First-principles data

At the DFT (PBEsol) level, ErNi4Ag [F-43m] (-1% biaxial strain in the (001) plane) (remark: doubtful) shows a magnetic moment per atom of 0.60 μB/atom.
At the DFT (PBEsol) level, InGa2AlO6 [R3] shows a me* of 0.25 mₑ.
According to DFT (PBE), MnP-type FeAs [Pnma] (at 10 GPa) has an a-axis length of 5.384 Å, a unit-cell edge length b of 3.189 Å, a unit-cell edge length c of 5.935 Å, a ρ_calc of 8.523 g/cm^3, a mean NN distance of 2.301 Å and a shortest Fe–X distance (X in the first shell) of 2.301 Å. Experimentally, FeAs (Pnma) has a = 5.44, b = 3.371, c = 6.026 Å (diffraction, on the paper's own axes). Experimentally, FeAs (orthorhombic, Pnma) at ambient pressure has a density of 7.85 g/cm³.
According to revPBE, TaNbC2 [P4/mmm] has a DOS within ~0.2 eV of EF of 0.344 states/eV per atom and a mean magnitude of the group velocity on the Fermi surface of 8.495 10⁵ m/s.
According to DFT (r2SCAN), CaLaCr2O6 [Pc] has a magnetic moment per atom of 0.08 μB/atom.
According to DFT (r2SCAN), TaNb2C3 [Immm] (-0.75% uniaxial strain along [001]) has an a-axis length of 3.173 Å, a unit-cell edge length b of 4.482 Å, a unit-cell edge length c of 9.427 Å, a ρ_calc of 9.977 g/cm^3, a mean NN distance of 2.228 Å and a shortest Ta–X distance (X in the first shell) of 2.217 Å.
At the DFT (PBEsol) level, a 2D sheet of CdPb5O6 (+0.5% uniaxial strain in its plane, at right angles to a shortest lattice vector) shows a computed minimum direct band gap of 2.318 eV.
At the DFT (r2SCAN) level, RuMo [P-6m2] shows a cell volume per atom of 14.6 Å^3/atom.